Computed values

- NbCoAl5 in P4/mmm, neutral Co-site vacancy, supercell of 28 atoms: r²SCAN density of states within about 0.4 eV of the Fermi energy 0.470 states/eV per atom
- Hf5TiC3N3 in P3m1, B substituting for C (site 1 of 3), 1 in 9: GGA-PBEsol density of states within about 0.4 eV of the Fermi energy 0.234 states/eV per atom
- Ti4MoC5 in R-3m, Si substitutional on C (site 1 of 3), 1/20 substitution: GGA-PBEsol density of states within about 0.4 eV of the Fermi energy 0.298 states/eV per atom
- dihafnium sulfide in P-3m1: N12 density of states within about 0.4 eV of the Fermi energy 0.333 states/eV per atom
- Sn2Ge9Si in Cm: GGA-PBEsol (remark: doubtful: it relaxed to a cell whose proportions differ from the given one's by over 8%) density of states within about 0.4 eV of the Fermi energy 0.077 states/eV per atom
- Pd2AuBi in Fm-3m, Sb substitutional on Bi, 1/8 substitution: GGA-PBEsol density of states within about 0.4 eV of the Fermi energy 0.373 states/eV per atom
- L12 trinickel aluminide: r2SCAN+rVV10 density of states within about 0.4 eV of the Fermi energy 0.605 states/eV per atom, spin polarisation near the Fermi level -50.94 %, max. atomic spin moment ms 0.349 μ_B; vs experiment: ordered moment = 0.075 μB (cubic Cu3Au type (L1_2), for Ni, magnetisation)
- WAl5 in P6322, Re substitutional on Al (site 2 of 3), dopant: Re, 10%: r²SCAN density of states within about 0.4 eV of the Fermi energy 0.336 states/eV per atom
- Co2AgSb4 in C2/m: MVS density of states within about 0.4 eV of the Fermi energy 0.442 states/eV per atom
- Y2CuO4 in Cmce, Zr substitutional on Y, 1/8 substitution: GGA-PBEsol density of states within about 0.4 eV of the Fermi energy 0.130 states/eV per atom
- La2Ir3AgGa4 in P-4m2, neutral Ir vacancy (5-fold site), 30-atom cell: GGA-PBEsol density of states within about 0.4 eV of the Fermi energy 0.667 states/eV per atom
- YMn7O12 in Im-3, neutral O vacancy, 40-atom cell: HSE06 (remark: not the ground state) density of states within about 0.4 eV of the Fermi energy 0.062 states/eV per atom, spin polarisation near the Fermi level -7.54 %, max. atomic spin moment ms 4.164 μ_B
- TiVNi2Si2Ge2 in Fmmm: GGA-PBEsol density of states within about 0.4 eV of the Fermi energy 0.629 states/eV per atom
- Ti4Co7Ge6 in Im-3m, Sb substitutional on Ge, dopant: Sb, 16.7%: r2SCAN+SOC density of states within about 0.4 eV of the Fermi energy 0.858 states/eV per atom
- 2H-tantalum diselenide in P63/mmc, Zr substitutional on Ta, dopant: Zr, 7.14%: TM (remark: doubtful: the cells may differ in a second way, such as a distortion that only some of them made, so their differences needn't come from the stated change) density of states within about 0.4 eV of the Fermi energy 0.598 states/eV per atom
- cubic Laves phase PuPt2, neutral Pu-site vacancy, supercell of 24 atoms: WC density of states within about 0.4 eV of the Fermi energy 2.273 states/eV per atom, spin polarisation near the Fermi level 75.21 %, net spin magnetisation per cell 35.84 μ_B, max. atomic spin moment ms 4.891 μ_B
- Mg7Ga4 in P-6m2, Si substitutional on Ga (11-fold site), 1/12 substitution: TM density of states within about 0.4 eV of the Fermi energy 0.313 states/eV per atom
- Ba2S in P4/nmm, neutral native Ba interstitial, supercell of 24 atoms: r²SCAN density of states within about 0.4 eV of the Fermi energy 0.718 states/eV per atom
- Rh4Sn3As in Pm, Pd substituting for Rh (next to 1 As, 2 Rh and 5 Sn), 1 in 16: HSE06 density of states within about 0.4 eV of the Fermi energy 0.272 states/eV per atom
- HfTa2Nb3C6 in P3m1, Ge substitutional on C (site 5 of 6), 1/24 substitution: GGA-PBEsol density of states within about 0.4 eV of the Fermi energy 0.316 states/eV per atom
- La5Ag4Al in P4/mmm: BEEF-vdW density of states within about 0.4 eV of the Fermi energy 1.092 states/eV per atom
- HfPdSi in P31m, neutral Pd on the Si site (next to 3 Hf and 6 Pd), supercell of 27 atoms: HSE06 (remark: doubtful: the average over energy may be far from the value at the Fermi level itself, and can even change the other way) density of states within about 0.4 eV of the Fermi energy 0.293 states/eV per atom
- orthorhombic copper germanium selenide, Li substitutional on Ge, 1/5 substitution: HSEsol density of states within about 0.4 eV of the Fermi energy 0.270 states/eV per atom
- L21 TiCo2Al: r²SCAN density of states within about 0.4 eV of the Fermi energy 0.351 states/eV per atom, spin polarisation near the Fermi level 83.89 %, max. atomic spin moment ms 0.817 μ_B; vs experiment: ordered moment = 0.35 μB (for Co)
- δ-Al3Ni2, Ru substitutional on Ni, 1/12 substitution: GGA-PBEsol density of states within about 0.4 eV of the Fermi energy 0.330 states/eV per atom
- Ga4NAs3 in Amm2, Si substitutional on Ga (next to 2 N), 1/16 substitution: r²SCAN density of states within about 0.4 eV of the Fermi energy 0.091 states/eV per atom
- NbCoAl in Amm2, neutral Nb-site vacancy (next to 5 Al, 7 Co and 4 Nb), supercell of 36 atoms: r²SCAN density of states within about 0.4 eV of the Fermi energy 0.852 states/eV per atom
- AuCuIn in I4mm, Ni substitutional on Cu, 1/9 substitution: vdW-DF-cx density of states within about 0.4 eV of the Fermi energy 0.332 states/eV per atom
- Ni2HfGe2 in P4/nmm: rev-vdW-DF2 density of states within about 0.4 eV of the Fermi energy 0.469 states/eV per atom
- W2V2S5Se3 in P3m1, P substituting for S (site 1 of 5), 20% P: rVV10 density of states within about 0.4 eV of the Fermi energy 0.354 states/eV per atom, spin polarisation near the Fermi level -8.85 %, net spin magnetisation per cell 1.082 μ_B, max. atomic spin moment ms 0.818 μ_B
- La2Pt3As in Fmmm, Bi substitutional on As, 1/6 substitution: HSEsol density of states within about 0.4 eV of the Fermi energy 0.357 states/eV per atom
- Mg2AuIn in P4/mmm: N12 density of states within about 0.4 eV of the Fermi energy 0.349 states/eV per atom